With harmonic transition-state theory on optB88-vdW//rev-vdW-DF2, we obtain for the reaction CH3C(CH3)O* + O* → CH3C(CH2)O* + OH* on Mo(110) (remark: the same calculation in rev-vdW-DF2 missed its lab check on barriers) a log10 k_fwd (s⁻¹ per site, unit coverages) at 200 °C of -1.2, a log10 k_fwd (s⁻¹ per site, unit coverages) at 300 °C of 1.2, a log10 k_fwd (s⁻¹ per site, unit coverages) at 400 °C of 3.0 and a log10 of the reverse rate constant in s⁻¹ at 300 °C, per site at unit coverages of 6.1.

With ωB97X-D3(BJ), we obtain for the transition state of the gas-phase oxygen transfer Pt(CH3)2(cod) + N2O → PtO(CH3)2(cod) + N2 (singlet path; cod: 1,5-cyclooctadiene) an interatomic distance R(N-O) of the cleaving bond of 1.68 Å, a Mayer bond order of the breaking N–O bond of 0.47, a d(Pt–O) of the forming bond of 2.22 Å and a Mayer bond index for the forming Pt-O bond of 0.56.

With ωB97M-V//ωB97X-D3(BJ), we obtain for the gas-phase reaction e + IrI3 → IrI2 + I⁺ + 2e (remark: not checked against measurements; includes a large, rough spin-orbit shift; a ground state's spin is unsure) an Eth (thermochemical, 0 K) of 11.52 eV.

Calculations on HfI4 adsorbed on H-capped silicon (100)-(2×1) surface, one H on each atom of the dimers (1.18 nm² periodic slab model) with r²SCAN+rVV10 (remark: not checked against measurements) yield a ΔE_ads for the molecularly adsorbed state (negative = stable) of -0.46 eV.

Calculations on an isolated pair of neutral Be and Zn atoms (lowest electronic state found, relative to the separate atoms) with scalar-relativistic MP2 (remark: not checked against measurements) yield a potential energy of interaction with the atoms 0.35 Å apart of 682.8 eV, a potential energy of interaction with the atoms 0.4 Å apart of 493.2 eV, a potential energy of interaction with the atoms 0.45 Å apart of 366.0 eV, a potential energy of interaction with the atoms 0.5 Å apart of 274.6 eV, a potential energy of interaction with the atoms 0.6 Å apart of 156.0 eV and a potential energy of interaction with the atoms 0.7 Å apart of 91.14 eV.

Calculations on the ligand transfer O* + NbF5 → O-NbF4* + F*, which hands F to a top Ti atom (originally bonded to 5 O) on bare TiO2 anatase (101) (in-plane supercell area: 1.55 nm2) with transition-state theory on r²SCAN+rVV10 (remark: not checked against measurements; a higher saddle may lie on the way) yield a log10 of the rate constant (s⁻¹) from the adsorbed state at 150 °C of 7.4, a log10 of the rate constant (s⁻¹) from the adsorbed state at 250 °C of 8.4 and a log10 of the rate constant (s⁻¹) from the adsorbed state at 350 °C of 9.0.

Calculations on N-doped amorphous In-Ga-O (one N_O, In:Ga = 1:1) (charge +1, as N bonded to an O, with O bonded to In at 2.17 Å, In at 2.23 Å, and N bonded to Ga at 1.90 Å, Ga at 2.08 Å, In at 2.13 Å) with r²SCAN (remark: a learned potential made the glass) yield a R_O-N of 1.528 Å, a highest defect-mode frequency in the harmonic, fixed-host approximation of 773 1/cm, an atoms-in-molecules (AIM) charge on that oxygen atom of -0.90 e and an atoms-in-molecules (AIM) charge on that nitrogen atom of -0.92 e.

With r²SCAN on HSE06 geometries, we obtain for a Si monovacancy (V(Si)) in zircon-type ZrSiO4 (charge -3, spin 1/2, about Cs symmetry, nucleus: Zr with 8 O at 1.98 to 2.41 Å, 2.15 Å from the atom with the most spin) (remark: this charge is never the stable one; the isotropic part lacks core polarization; in a test radical the isotropic part was over 25% off the all-electron value) a Zr-91 spin-dipolar hyperfine constant A_dip (A∥ = A_iso + 2A_dip) of -1.92 MHz.

With r²SCAN, we obtain for an In atom (bonded to 6 O; 3.02 Å from the defect) at an O vacancy holding two H (charge +2; as one H on metal and a hydroxyl; the missing O was bonded to 1 Ga and 3 Zn; nearest metals Zn at 1.8 Å, Zn at 1.9 Å, Zn at 2.1 Å, Ga at 2.4 Å and In at 3.4 Å) in amorphous In-Ga-Zn oxide (In:Ga:Zn = 1:2:1) (remark: such values missed their lab check, which had only other elements; a learned potential made the glass) a ¹¹⁵In nuclear quadrupole coupling constant (C_Q) of 256 MHz and a quadrupolar asymmetry parameter ηQ of 0.32.

With r²SCAN, we obtain for Ti6O in P-31m a unit cell dimension a of 5.103 Å and a lattice constant c of 4.729 Å. In the lab, it shows a = 5.13, c = 4.74 Å (diffraction).

With r²SCAN+rVV10//rev-vdW-DF2, we obtain for TaCp(CO)4 adsorbed on Al-terminated Al3Ta(110) (remark: the same calculation in rev-vdW-DF2 missed its lab check on binding energies) a ΔG_ads (harmonic approximation, 200 °C, 10 Pa) of 0.49 eV, a ΔG_ads (harmonic approximation, 300 °C, 10 Pa) of 0.79 eV and a ΔG_ads (harmonic approximation, 400 °C, 10 Pa) of 1.09 eV.

Calculations on W diffusion via vacancies in TiN in Fm-3m (Ti sublattice, paired with V_Ti, rich limits at the elemental references or the onset of spontaneous vacancy formation, other compounds not considered) with RPBE on r²SCAN geometries (remark: the same calculation in r2SCAN missed its lab check; diffusion in real samples may be far faster) yield an activation energy for diffusion including vacancy formation in the titanium-rich limit of 5.62 eV and an activation energy for diffusion including vacancy formation in the nitrogen-rich limit of 3.85 eV.

With r²SCAN, we obtain for interstitially incorporated V in amorphous Ta4N5 (initial guess: largest voids, structure relaxed, mean across sites) (remark: not checked against measurements; a learned potential made the glass; the glass settled further at some sites) an incorporation energy with respect to bulk V of -0.37 eV.

Calculations on the reaction O-H* + SiH4 → O-SiH3* + H2 on a-Si2N2O with mixed termination (1.7 NH2 + 3.4 OH + 3.4 NH per nm²) (1.18 nm² periodic slab model) with r²SCAN+rVV10 (remark: one patch of a glass that a learned potential made; the slab has a lower form) yield a QTAIM charge of the reacting O atom at the transition state of -1.57 e and a QTAIM charge of the reacting Si atom at the transition state of 2.88 e.

With LDA, we obtain for layered hexagonal (held flat) AlN with B on 16.7% of the cation sites and Y on 16.7% of the cation sites (stress-free, one quasi-random Al32B8Y8N48 cell) (remark: not checked against measurements) an a-axis length of 3.359 Å and a c of 4.389 Å.

Calculations on the aqueous equilibrium [Zr(OH)4(H2O)2] + H4SiO4 ⇌ [Zr(H3SiO4)(OH)3(H2O)2] + H2O (ligand, in any protonation state: silicate) with ωB97M-V/SMD//B3LYP-D4 with 12 explicit outer waters plus a DLPNO-CCSD(T) correction found without them (remark: not checked against measurements, and ωB97M-V/SMD's mean absolute error on binding constants is 1.8 log units) yield a log Keq at 25 °C of 5.2.

Calculations on gaseous Ta(NtBu)(OH)3 (name: (tert-butylimido)trihydroxotantalum) with ωB97X-D3(BJ) yield an E_ZPE of 4.528 eV.

With HISS, we obtain for an As vacancy near where Al2O3 meets the cation-terminated (001) face of In0.5Ga0.5As (cation-terminated In0.5Ga0.5As(001)/Al2O3, lower face, interface 2, 1.9 Å inside the In0.5Ga0.5As, 2 Ga + 2 In site coordination) (remark: one site in one model; one charge is only metastable; includes a wider rearrangement of the stack; the same calculation in HSE06 missed its lab check) a (+1/0) charge transition level above the VBM of In0.5Ga0.5As of 1.03 eV, a (+1/-1) charge transition level above the VBM of In0.5Ga0.5As of 0.99 eV, a (0/-1) charge transition level above the VBM of In0.5Ga0.5As of 0.95 eV and a (-1/-2) charge transition level above the VBM of In0.5Ga0.5As of 1.86 eV.

With TASK on r²SCAN geometries, we obtain for crystalline InGaZnO4 (R3m) at a substitutional Ge doping level of 1.4×10²¹/cm³ (In-site fraction 11.1%) (non-SOC calculation, crystal with distinct Ga and Zn layers, ordered array of charge-neutral dopants, undoped lattice constants from r2SCAN) (remark: the same calculation in HSE06 missed its lab check) a rigid-band blue shift of the absorption edge of the undoped host at the same electron density of 1.265 eV, an optical effective mass for the same electron doping modeled by a rigid Fermi-level shift in the undoped host of 0.476 m₀ and an unscreened ħω_p (undoped host, rigid bands, same electron concentration) of 1.99 eV.

With r²SCAN-D4//ωB97X-D3(BJ), we obtain for the reaction RuF5(g) → RuF4(g) + F(g) (remark: not checked against measurements) a bond cleavage energy at 0 K of 3.04 eV.

With r²SCAN, we obtain for Tl-doped Si (Fd-3m, 3.12 at.% substitutional Tl, 1.5×10²¹ cm⁻³) (periodically repeated neutral dopants, lattice constants fixed at the undoped r2SCAN values, no SOC) (remark: not checked against measurements) an EV − EF of 0.343 eV and a depth of EF below the CB edge of 0.870 eV.

Calculations on the gas-phase dissociation Si(vinyl)Cl3⁺ → SiCl3 + C2H3⁺ with ωB97M-V//ωB97X-D3(BJ) (remark: not checked against measurements) yield an energy change on dissociation at 0 K of 2.70 eV.

Calculations on Ge on Si's site next to a vacancy of N in beta-Si3N4 in P63/m (charge -2, spin 1/2, on the N site with 3 Si at a mean 1.74 Å, about Cs symmetry, nucleus: N with 3 Si at 1.71 to 1.75 Å, 4.63 Å from the atom with the most spin, mean of 2 alike) with PBEsol on HSE06 geometries yield an isotropic ¹⁴N hfcc of 2.72 MHz, a ¹⁴N anisotropic hyperfine constant b (A∥ = a + 2b) of 0.20 MHz, an e²Qq/h (¹⁴N) of -1.98 MHz and a Voronoi atomic spin population ρ of 0.006 electrons.

With transition-state theory on rev-vdW-DF2//r²SCAN+rVV10, we obtain for the reaction [C3H7O]* + Hf(NMe2)4 → NMe2* + [C3H7O]Hf(NMe2)3 (Hf(NMe2)4 = tetrakis(dimethylamido)hafnium) at a full inhibitor layer of isopropanol (bound by iPrOH → C3H7O* + ½ H2; 4.0 per nm²) on bare (110) face of tungsten (1.48 nm² periodic slab, gas held at 10 Pa) (remark: not checked against measurements; a structure isn't fully relaxed; from a constrained structure, not a true saddle; includes a rearrangement of the surface; the final products' energy is unknown; the top may be a constrained point on the way into the layer; with estimated vibrations) a log10 of net reaction events per site per second at 150 °C, disregarding competing reactions of -28.6, a log10 of net reaction events per site per second at 250 °C, disregarding competing reactions of -24.5 and a log10 of net reaction events per site per second at 350 °C, disregarding competing reactions of -21.6.